compound & space group & system & theory & remark & highest phonon wavenumber at q = 0 (without LO–TO splitting) [cm⁻¹] & experiment \\
\hline
KRb3Pd2H4 & Amm2 & -2.4% uniaxial strain parallel to [010] & MACE-MPA-0 (machine-learned potential) & without LO-TO splitting & 1684 & - \\
Sr2MnSnO6 & I4/m & ε_biax = -2.4% in the (001) plane & PET-OMat-S (machine-learned potential) & without LO-TO splitting & 739 & - \\
ZnMoN2 & P6_3/mmc & - & PET-MAD-S 1.6+D3(BJ) (machine-learned potential) & without LO-TO splitting & 752 & - \\
BaMgCu2P2 & P-3m1 & - & HSE06 & without LO-TO splitting & 269 & - \\
CsPdBr3 & C2/m & ε_biax = +1.5% in the (100) plane & PBEsol & without LO-TO splitting & 266 & - \\
BeO & P4_2/mnm & +2% uniaxial deformation along [110], cell otherwise fixed & PET-MAD-S 1.6 (machine-learned potential) & without LO-TO splitting & 981 & unstrained BeO (bromellite, P63mc): highest zone-centre phonon = 1097 cm⁻¹ (Raman) \\
In5Al3N8 & Cm & - & MACE-MPA-0 (machine-learned potential) & without LO-TO splitting & 699 & - \\
Na2Li4AsSb & Pmm2 & - & PET-MAD-S 1.6 (machine-learned potential) & without LO-TO splitting & 432 & - \\
Al3Au4Zn & P4/mmm & - & PET-MAD-S 1.6 (machine-learned potential) & without LO-TO splitting & 294 & - \\
Hf4AuGaN2 & P-6m2 & - & PET-MAD-S 1.6 (machine-learned potential) & without LO-TO splitting & 515 & - \\
BaAg2MoS4 & I222 & - & HSE06 & not the ground state; without LO-TO splitting & 381 & - \\
MgLa2InN & P4/mmm & - & PBEsol & without LO-TO splitting & 333 & - \\
CuB2O4 & C2/c & - & r2SCAN & not the ground state; without LO-TO splitting & 1131 & - \\
ZnAl3 & C2/m & - & PBEsol & without LO-TO splitting & 314 & - \\
LaRh2B2O & I4/mmm & under +1.5% shear between [110] and [001] & PBEsol & without LO-TO splitting & 666 & - \\
ScHfB4 & Immm & - & PBEsol & without LO-TO splitting & 820 & - \\
Ti6HfAl & P-6m2 & ε_biax = +0.5% in the (0001) plane & r2SCAN & without LO-TO splitting & 279 & - \\
MgHfPd2 & Fm-3m & - & HSE12+SOC & without LO-TO splitting & 263 & - \\
Cd4MgS5 & I-4m2 & - & PBEsol & without LO-TO splitting & 357 & - \\
CaRhCoP2 & I-4m2 & - & MACE-MPA-0 (machine-learned potential) & without LO-TO splitting & 339 & - \\
TiAs & P-6m2 & ε_biax = -3% in the (0001) plane & HSE12s & without LO-TO splitting & 267 & - \\
TaMoPt4 & Pmmm & - & r2SCAN & without LO-TO splitting & 193 & - \\
LiCaCoH6 & F-43m & +2% biaxial strain in (110), no Poisson relaxation & r2SCAN & without LO-TO splitting & 1888 & - \\
Cs3Bi2Br9 & P-3m1 & +1.5% biaxial strain in the (0001) plane & PBEsol & without LO-TO splitting & 186 & unstrained Cs3Bi2Br9 (vacancy-ordered layered perovskite, P-3m1): highest zone-centre phonon = 190 cm⁻¹ (300 K, Raman spectroscopy) \\
SeOF2 & P21/m & at 4 GPa & PBEsol+D3 & without LO-TO splitting & 929 & - \\
MgCd3S4 & C2/m & - & HSE06 & without LO-TO splitting & 285 & - \\
MgCd2ZnSe4 & Pm & under 1 GPa & r2SCAN & without LO-TO splitting & 286 & - \\
CaAuZn2Si & I4mm & - & HSE06 & without LO-TO splitting & 334 & - \\
BaCaAg2Zn2 & P-3m1 & - & PET-MAD-S 1.6 (machine-learned potential) & without LO-TO splitting & 181 & - \\
Al2Se5 & C2/m & -1% uniaxial strain along [010] & SevenNet-0+D3(BJ) (machine-learned potential) & without LO-TO splitting & 402 & - \\
AuInSn2 & P4mm & - & HSE06 & without LO-TO splitting & 110 & - \\
Ga6Se5S & P3m1 & - & PET-OMAD-S+D3(BJ) (machine-learned potential) & without LO-TO splitting & 327 & - \\